First-principles data

DFT-r2SCAN run on hP12-WB2 (P63/mmc), (20-25) surface finished: surface energy = 2.50 J m⁻²
DFT-r2SCAN run on 1T-titanium(IV) telluride (remark: relaxed again to a c axis 7% longer than its try's) finished: room-temperature resistivity = 88.0 micro-ohm cm [experiment: resistivity = 439 μΩ cm (single crystal, 295 K)]
HSE06 with spin-orbit coupling run on hafnium dioxide (P42/nmc) finished: computed VBM–CBM gap = 6.37 eV [experiment: HfO2 (phase not stated): band gap = 5.8 eV (approximate value)]
DFT-r2SCAN run on G-phase Nb6Ni16Si7, (311) slab, spin polarization neglected finished: surface energy = 2.74 J m⁻²